chalcopyrite cadmium tin diarsenide, (110) facet, CdSnAs₂ termination above CdSnAs₂
functional: r²SCAN+rVV10
isotropic surface stress f (tensile positive): 0.7 N/m

rutile germanium(IV) oxide, F_O-N_O associate
functional: PBE0
remark: F_O–N_O(+4) may not be converged
pairing energy for F_O⁺ + N_O³⁺ ⇌ (F_O-N_O)⁴⁺ (energy released on pairing): -0.48 eV

Bi2SbSe3 (space group P-3m1), (0001) surface, ending in Se over Bi, Se, Bi, Se and Sb
functional: r²SCAN+rVV10
surface energy σ: 0.15 J/m²

tetragonal tin(II) oxide, F_O-Hᵢ associate
functional: DFT (r2SCAN)
pairing energy for F_O⁺ + Hᵢ⁺ ⇌ (F_O-Hᵢ)²⁺ (energy released on pairing): -0.04 eV

orthorhombic CdZn₄Te₄Se (space group Imm2), point defect V_Cd
functional: hybrid DFT (HSE06)
transition level ε(2-/-) measured from the VBM: 0.53 eV
transition level ε(2-/-) measured down from the CBM: 1.50 eV

monoclinic indium orthoniobate (InNbO₄) (space group P2/c), vanadium on the Nb site
functional: hybrid DFT (HSE06)
ZPL energy for hole capture by the -1 charge state: 2.88 eV
structural relaxation energy after a defect of charge -1 captures a hole: 0.96 eV
avg. phonon energy (h⁺ capture at q = -1): 78 meV
lower bound to the Huang-Rhys S factor for hole capture at a centre in charge state -1: 12.3
classical barrier for nonradiative hole capture in charge state -1: 0.96 eV
PL band maximum ħω_max for radiative capture of a VBM hole in charge state -1: 1.92 eV

orthorhombic Sr₂Al₆O₁₁ (space group Pnnm)
functional: DFT (r2SCAN)
atomic volume: 11.8 Å³ per atom
experiment: volume = 11.84 Å³/atom (diffraction)

rhombohedral MgZrN₂ (space group R-3m), point defect Hᵢ
functional: hybrid DFT (HSE06)
transition level ε(0/+) measured from the VBM: 2.04 eV
transition level ε(0/+) measured down from the CBM: 0.00 eV

La2OSeF2 (space group R-3m), (0001) surface, ending in F over F and La
functional: DFT (r2SCAN)
surface energy σ: 0.66 J/m²

ferroelectric orthorhombic hafnium(IV) oxide, F_O-Sc_Hf associate
functional: hybrid DFT (HSE06)
remark: shallow levels aren't counted
highest charge state in which the defect is stable: 1 e
q_min (most negative stable charge): -2 e

rhombohedral Mn₂Co₄GaSi (space group R-3m), (11-20) facet, Mn₂Co₄GaSi termination above Mn₂Co₄GaSi
functional: DFT (r2SCAN)
isotropic surface stress f (tensile positive): 0.9 N/m

PbGe(PO4)2 (space group C2/c), (20-1) surface, ending in half a plane of PbO2 over 2 O, from the bulk band edges
functional: DFT (r2SCAN)
ionization energy: 8.00 eV